At the LDA level, tetragonal AsCdRb [P4/nmm, No. 129] (in the unit cell of KCdAs) shows a computed direct gap Eg,dir of 0.274 eV.
At the PET-OMat-S (machine-learned potential) level, cubic CGaY3 [Pm-3m, No. 221] (remark: without LO-TO splitting) shows a highest-frequency Γ mode without LO–TO splitting of 334 cm-1.
At the r2SCAN0 level, cubic Cu2Se [Pn-3m, No. 224] shows a computed E_gap of 3.83 eV. Experimentally, Cu2Se (phase not stated) has a band gap of 1.2 eV (possibly direct).
At the r2SCAN level, cubic Er3InO [Pm-3m, No. 221] (in the unit cell of Sc3InO) shows a magnetization M of 1.62 μ_B/atom.
According to PET-OMAD-S (machine-learned potential), Hg3CdS2Se2 [Cmm2] has a bulk modulus of 54 GPa.
According to PET-OMAD-S (machine-learned potential), tetragonal Hf2RhZn [P4/mmm, No. 123] has a stiffness matrix element C44 of 47.04 GPa, a Voigt-Reuss-Hill Poisson ratio ν_VRH of 0.399, a vL (polycrystal) of 3.739 km/s, a shear sound speed (polycrystalline) of 1.535 km/s and a θD^el of 200.3 K.
According to PET-OMat-S+D3(BJ) (machine-learned potential), hafnon (HfO4Si) (-1.5% isotropic strain within the (001) plane) has a volume of 10.6 Å³ per atom. Experimentally, unstrained HfO4Si (I41/amd) has a volume of 10.73 Å³/atom (diffraction).
According to PET-OMat-S (machine-learned potential), tetragonal Al2GaN3 [I-4m2, No. 119] has a volume of 11.0 Å³ per atom.
At the B3LYP+SOC level, tetragonal Cd2HgMgS4 [I-42m, No. 121] (+0.5% isotropic strain within the (001) plane) shows a computed E_gap of 2.41 eV.
At the HSE06 level, rhombohedral F6HgLi2Mg [R3, No. 146] (uniaxial strain ∥ [0001]: +3%, transverse dimensions constant) shows a computed E_gap of 5.01 eV.
According to HSE06, tetragonal Al2TiV [I4/mmm, No. 139] has a density of states N(E) averaged over approximately EF ± 0.2 eV of 0.408 states/eV per atom and a ⟨vF⟩ of 4.751 10⁵ m/s.
According to r2SCAN, monoclinic Pt6Sc4TiV [C2/m, No. 12] has a density of 11.89 g/cm³, a mean nearest-neighbor separation of 2.730 Å, a lattice parameter a of 8.675 Å, a unit cell dimension b of 7.001 Å, a c-axis length of 6.860 Å and an angle β between the conventional lattice vectors a and c of 103.7 deg.
According to GW (G₀W₀@PBE), orthorhombic GaO4Ta [Cmmm, No. 65] ([100] axis strained uniaxially by +1%) has a computed E_gap of 3.41 eV. When unstrained GaO4Ta (P2/c) is measured, the band gap is 4.61 eV (powder, diffuse reflectance).
According to r2SCAN, triclinic Au2S3SeSiSr [P1, No. 1] has a bulk modulus of 26 GPa.
According to HSE06, CrB-type BNb [Cmcm, No. 63] (-0.8% isotropic strain within the (001) plane) has a softest optical mode frequency at q = 0 (negative if unstable) of 226.1 cm-1.
According to HSE06, trigonal AsLaZn [P3m1, No. 156] has a density of states N(E) averaged over approximately EF ± 0.2 eV of 0.055 states/eV per atom.
At the HSE06 level, tetragonal Hf2InW [P4/mmm, No. 123] shows a θD^el of 272.6 K.
According to HSE06, orthorhombic GeMgPdSnSr [C222_1, No. 20] has a bulk modulus of 62 GPa.
According to PET-OMat-S (machine-learned potential), tetragonal Ba2S2Te2Zr [I4/mmm, No. 139] has a bulk modulus of 43 GPa.
According to HSE06, spinel CdIn2O4 [Fd-3m] (+1.2% biaxial strain in the (111) plane) has a computed direct gap Eg,dir of 2.543 eV, a strain-induced change in total energy of 3.105 meV atom⁻¹ and a mean in-plane stress σ∥ (positive = tensile) of 2.959 GPa.
According to HSE06, anti-CdI2-type OTi2 has a softest optical mode frequency at q = 0 (negative if unstable) of 180.3 cm-1.
According to r2SCAN, hexagonal SnTe2Ti6 [P-62m, No. 189] has an E_form of -0.40 eV atom⁻¹.
At the SOGGA level, cubic HfPtZn2 [Fm-3m, No. 225] shows a volume of 14.9 Å³ per atom.
According to LDA, trigonal Hf3SSeTe4 [P3m1, No. 156] (remark: doubtful: it includes the strain energy of another functional's geometry) has an E_form of -0.99 eV atom⁻¹.